{"formula": "Tl3GeF7", "sg": "P4/mbm, no. 127", "case": "(001)-plane biaxial strain: +1.6%", "xc": "PBE0@PBE", "computed smallest direct gap [eV]": 5.506}
{"formula": "LiNbO3", "sg": "C2/m", "case": "+1.6% uniaxial strain along [100]", "xc": "DFT-PBE", "computed smallest direct gap [eV]": 3.738, "lab value": "unstrained LiNbO3 (R3c): smallest direct gap = 3.8 eV (single crystal, optical absorption)"}
{"formula": "ferroelectric orthorhombic ZrO2", "case": "+2% equibiaxial strain in (100), other strain components zero", "xc": "DFT-HSE06", "computed smallest direct gap [eV]": 5.621, "lab value": "unstrained ZrO2 (monoclinic, P21/c): smallest direct gap = 5.3 eV (electron energy loss spectroscopy)"}
{"formula": "ice VIII (H2O)", "xc": "HSE06@PBE", "computed smallest direct gap [eV]": 7.538, "lab value": "H2O (ice, P63/mmc): optical gap = 7.4 eV (ultraviolet absorption edge)"}
{"formula": "LiAlF4", "sg": "P-43m", "xc": "HSE06@PBE", "computed smallest direct gap [eV]": 9.669}
{"formula": "PbSiS4", "sg": "I-4", "xc": "DFT (LDA)", "computed smallest direct gap [eV]": 0.917}
{"formula": "Y6AlN7", "sg": "C2/m, no. 12", "xc": "r²SCAN+rVV10", "computed smallest direct gap [eV]": 1.146}
{"formula": "CuAu-type In0.5Ga0.5P", "xc": "LAK", "computed smallest direct gap [eV]": 1.633, "lab value": "In0.5Ga0.5P (alloy, F-43m): band gap = 1.98 eV"}
{"formula": "RbAu", "sg": "Pm-3m, no. 221", "case": "(001)-plane biaxial strain: +1.5%", "xc": "HSE06@PBE", "computed smallest direct gap [eV]": 2.068}
{"formula": "ordered BiInSe0.5Te2.5", "case": "sheet", "xc": "PW91", "computed smallest direct gap [eV]": 0.674}
{"formula": "ordered Sn0.25Si0.75O2", "sg": "Fmm2, no. 42", "case": "fixed GeSi3O8 cell", "xc": "HSE06@PBE", "computed smallest direct gap [eV]": 5.232}
{"formula": "ZrSiC2", "sg": "P63mc, no. 186", "xc": "GW (G₀W₀@PBEsol)", "computed smallest direct gap [eV]": 1.183}